Calculated properties

With MS1, we obtain for LiAlO2 (Cm) (remark: doubtful: it includes the strain energy of another functional's geometry) an energy of formation of -2.76 eV/atom. Experiment gives LiAlO2 (phase not stated) a formation enthalpy of -1190 kJ/mol, or -3.083 eV/atom (298 K).
With BLYP, we obtain for η2-AlCu a volume of 14.7 Å³/atom. In experiments on AlCu (C2/m), the volume is 14.03 Å³/atom (diffraction).
With PET-OMAD-S (machine-learned potential), we obtain for rhodium aluminide (P213, no. 198) a bulk modulus of 178 GPa.
With MACE-MPA-0 (machine-learned potential), we obtain for CoAg4Cu3 (P3m1, no. 156) (remark: without LO-TO splitting) a top optical phonon of 207 cm-1.
With rVV10, we obtain for C14H18Au2Cl4N2 (C2/m, no. 12) (+1.5% biaxial strain in the (001) plane, other dimensions held) (remark: doubtful) a mean electron mass of 1.35 m_e.
With DFT-PBEsol, we obtain for yttrium trihydride (Pmmn, no. 59) a mean electron mass of 0.41 m_e.
Calculations on dicobalt boride (I4/mcm, no. 140) (+0.5% uniaxial strain along [110]) with optB86b-vdW yield a density of states within about 0.2 eV of the Fermi level of 1.075 states/eV per atom, a spin polarisation near the Fermi level of -49.34 % and a largest spin moment on one atom of 0.888 μB. Measurements on unstrained Co2B (I4/mcm) find an ordered moment of 0.81 μB (single crystal, for Co, magnetometry).
With MACE-MPA-0 (machine-learned potential), we obtain for Pt6FeCo5 (Immm, no. 71) (remark: without LO-TO splitting) a top optical phonon of 190 cm-1.
Calculations on Zr2CoPdSi2 (C2/m, no. 12) with DFT-r2SCAN yield a theoretical band gap of 0.00 eV.
With HSE06+D3, we obtain for CH6N4O4 (P21/c, no. 14) a theoretical band gap of 3.61 eV.
Calculations on Ca2NiAu3Ga4 (P-4m2, no. 115) (+3.6% biaxial strain in the (100) plane, other dimensions held) with HISS yield a theoretical band gap of 0.00 eV.
Calculations on Ni2Pd4Cu3Sn3 (P3m1, no. 156) (at 2 GPa) with SCAN yield a density of states within about 0.4 eV of the Fermi level of 0.455 states/eV per atom.
With AM05, we obtain for MgSc2Fe (P4/mmm) (+2% biaxial strain in the (001) plane, other dimensions held) (remark: doubtful) a mean Fermi velocity of 3.120 10⁵ m/s.
Calculations on Ruddlesden-Popper Sr2FeO4 (spins parallel) with DFT-r2SCAN yield a net moment of 0.53 μB/atom.
Calculations on NiCo3Ag3Cu (P-4m2, no. 115) with DFT (LDA) yield a theoretical band gap of 0.00 eV.
Calculations on Ta2VRu3 (P63/mmc, no. 194) with MACE-MPA-0 (machine-learned potential) (remark: without LO-TO splitting) yield a top optical phonon of 329 cm-1.
With DFT-PBEsol, we obtain for BaBiSbO6 (P312) (on the lattice of BaBiAsO6) an elastic Debye temperature of 309.4 K.
Calculations on C3BrN (P21/m, no. 11) with SCAN+rVV10 yield a hole mass (harmonic mean over directions) of 1.669 m_e.
With DFT-r2SCAN, we obtain for Ta2MoO8 (Cmm2) (at 15 GPa) a lattice constant a of 3.710 Å, a lattice constant b of 20.24 Å, a lattice constant c of 3.816 Å, a density of 6.789 g/cm³, a mean distance to the nearest neighbour of 1.854 Å and a shortest distance from Mo to its first shell of neighbours of 1.709 Å.
With HSEsol, we obtain for β-gallium(III) selenide a theoretical smallest direct gap of 1.999 eV. Measurements on it find a band gap of 1.98 eV (β, 300 K, electrical).
Calculations on MgSnN2 (R-3m) with RPA@r²SCAN yield an energy of formation of -0.44 eV/atom.
Calculations on MgZrHg (P4/nmm) with DFT-r2SCAN yield a density of 8.126 g/cm³, a mean distance to the nearest neighbour of 2.989 Å, a lattice constant a of 3.244 Å, a lattice constant c of 12.28 Å and a mean distance from the Hg site to its 12 nearest neighbours of 3.096 Å.
With PET-OMat-S (machine-learned potential), we obtain for Ru3CoNiAl5 (P4mm) an energy of formation of -0.64 eV/atom.
With DFT-r2SCAN, we obtain for RbCO (I4/mmm, no. 139) a lattice constant a of 4.130 Å, a lattice constant c of 13.02 Å, a density of 3.395 g/cm³ and a mean distance to the nearest neighbour of 1.771 Å.